InAgTe2 [I-42d], on the r2SCAN+rVV10 structure | PBE0 | computed bandgap energy 1.6 eV; vs lab value: band gap 0.96 eV
AuRbI3 [C2/m], on the r2SCAN+rVV10 structure | mTASK | computed bandgap energy 0.7 eV; vs lab value: band gap 1.11 eV (distorted double perovskite, monoclinic, powder absorption spectroscopy)
RbClO3 [R3m] | optB88-vdW | computed bandgap energy 5.0 eV
ThOTe [P4/nmm] | r2SCAN, corrected for spin-orbit coupling (remark: it relaxed far from the starting structure) | computed bandgap energy 0.8 eV; vs lab value: optical gap 1.45 eV (at an unstated temperature, by optical absorption, on a single crystal)
CrAg2O4 [Pnma], on the r2SCAN structure | B3LYP | computed bandgap energy 2.8 eV; vs lab value: band gap 1.82 eV (orthorhombic, powder, UV-vis diffuse reflectance)
Cr2SiO4 [Fddd] | HSE06 hybrid DFT | computed bandgap energy 3.9 eV
SiS2-type BeCl2 | HSE06+D3 | computed bandgap energy 7.9 eV
Cs4GeP4Se12 [Pca2_1], on the r2SCAN+rVV10 structure | G₀W₀@HSE06 | computed bandgap energy 2.9 eV; vs lab value: Cs4GeP4Se12 (orthorhombic): band gap 2.0 eV